First-principles data

Formula & Space group & System & Method & Remark & Result & lab value \\
\hline
trigonal As$_{2}$CNV$_{4}$ & P-3m1, #164 & - & N12 & - & density of states within about 0.2 eV of the Fermi level 0.694 states/eV per atom & - \\
CsRbCa2AsSb & P4mm & - & r2SCAN+D4 & - & mean electron effective mass 0.26 m_e & - \\
orthorhombic Br$_{2}$ITl$_{3}$ & Immm, #71 & - & BEEF-vdW & - & shear modulus (Hill average) 5.50 GPa; Young's modulus (Hill average) 14.38 GPa; Poisson's ratio (Hill average) 0.307; longitudinal speed of sound in a polycrystal 1.856 km/s; transverse speed of sound in a polycrystal 0.980 km/s & - \\
In2AlNP2 & P3m1 & - & DFT-r2SCAN & - & density 4.546 g/cm³; mean distance to the nearest neighbour 2.226 Å; lattice constant a 3.856 Å; lattice constant c 9.433 Å; mean distance from the P site to its 4 nearest neighbours 2.448 Å & - \\
tetragonal NaInBr$_{4}$ (sodium indium bromide) & I-4, #82 & - & PET-OMat-S+D3(BJ) (machine-learned potential) & - & volume 37 Å³/atom & NaInBr4 (P212121): volume = 32.80 Å³/atom (diffraction) \\
hexagonal In$_{2}$Sb (indium antimonide) & P6$_{3}$/mmc, #194 & - & DFT (LDA) & doubtful & density of states within about 0.2 eV of the Fermi level 0.374 states/eV per atom & - \\
rhombohedral As$_{2}$Mo$_{3}$P & R32, #155 & - & DFT (LDA) & - & volume 15 Å³/atom & - \\
triclinic YSc$_{5}$WO$_{12}$ (yttrium scandium tungsten oxide) & P1, #1 & under biaxial strain of +1% in the (001) plane & PET-OMAD-S (machine-learned potential) & - & energy relative to the unstrained cell 2.006 meV/atom; mean in-plane stress, positive in tension 2.724 GPa & - \\
monoclinic BrClI$_{4}$Lu$_{2}$ & Pm, #6 & - & mTASK & doubtful & hole mass (harmonic mean over directions) 0.682 m_e & - \\
WZn2Ag & P4/mmm & - & r2SCAN+SOC & - & formation energy 0.1 eV/atom & - \\
rhombohedral SrZrN$_{2}$ (strontium zirconium nitride) & R-3m, #166 & - & PET-OMAD-S (machine-learned potential) & - & formation energy -1.5 eV/atom & - \\
monoclinic AsB$_{2}$Ga$_{2}$N$_{2}$Sb & Cm, #8 & - & DFT-PBEsol & - & volume 14 Å³/atom & - \\